Ho2SbO2 (I4/mmm): theory against experiment

Lattice constant a. Calculations give 3.79 Å with DFT-PBEsol. Measurements give 3.828 Å (single crystal, 293 K, single-crystal X-ray diffraction).

Lattice constant c. Calculations give 13.25 Å with DFT-PBEsol. Experiment gives 13.039 Å (single crystal, 293 K, single-crystal X-ray diffraction).